Simulation summary

Calculations on Cr1 Rh3 (Pm-3m, #221) (+1.2% [111] uniaxial strain) with GGA-PBEsol yield a net moment of 0.29 μB/atom.
Calculations on Ag2 Mn1 S4 Sn1 (I-4, #82) with mBEEF yield a mean electron mass of 0.27 m_e.
With GGA-PBEsol, we obtain for ilmenite-type ZnSnO3 an elastic constant C33 of 213.3 GPa, an elastic constant C44 of 29.25 GPa, a Poisson's ratio (Hill average) of 0.370, a longitudinal speed of sound in a polycrystal of 5.776 km/s, a transverse speed of sound in a polycrystal of 2.620 km/s and an elastic Debye temperature of 390.2 K.
With HSE03, we obtain for Mg4 N1 Sb2 (I4/mmm, #139) (lattice parameters set to Mg4Bi2N values) a calculated band gap of 0.00 eV.
Calculations on Mg2V2O7 (P-1) (-0.5% uniaxial strain along [010]) with HISS yield a volume of 12.0 Å³/atom. Experiment gives unstrained Mg2V2O7 (P-1) a volume of 12.13 Å³/atom (diffraction).
Calculations on Br6 Pb1 Sb1 Tl1 (P312, #149) with SCAN+rVV10 yield a mean electron mass of 0.55 m_e.
Calculations on F6 N1 O2 Pt1 (Cmmm, #65) (+0.8% [010] uniaxial strain) with r2SCAN+D3(BJ) yield a lattice constant a of 6.527 Å, a lattice constant b of 6.932 Å, a lattice constant c of 5.517 Å, a density of 4.724 g/cm³, a mean distance to the nearest neighbour of 1.672 Å and a shortest distance from F to its first shell of neighbours of 1.896 Å.
Calculations on NaLiZnO2 (P3m1) (-3.6% uniaxial strain along [0001], other dimensions held) with r²SCAN yield a mean electron mass of 0.32 m_e.
With GGA-PBEsol, we obtain for Ba2BiVN4 (P4mm) (at 16 GPa) a density of states within about 0.2 eV of the Fermi level of 0.220 states/eV per atom.
With PET-MAD-S 1.6 (machine-learned potential), we obtain for NaIn3As2S2 (P-4m2) a lowest optical phonon at the zone centre (negative if imaginary) of 43.37 cm⁻¹.
With GGA-PBEsol, we obtain for Fe1 Pt3 Rh2 (P3m1, #156) an energy of formation of -0.03 eV/atom.
Calculations on Ca2 F2 Li2 S1 Te1 (P4mm, #99) with B3LYP yield a calculated smallest direct gap of 3.613 eV and a median energy of the optical transitions of 7.510 eV.
With r²SCAN, we obtain for FeCr2S4 (Fd-3m) (+0.5% uniaxial strain along [001]) a calculated band gap of 0.00 eV.
Calculations on Ge5 Si2 (R3m, #160) with AM05 yield a calculated smallest direct gap of 0.408 eV.
Calculations on Al1 Ca1 S1 Sb1 (R3m, #160) with PET-OMat-S (machine-learned potential) yield a volume of 31.0 Å³/atom.
With GGA-PBEsol, we obtain for CaRu2BPb2 (P4/mmm) an energy of formation of -0.06 eV/atom.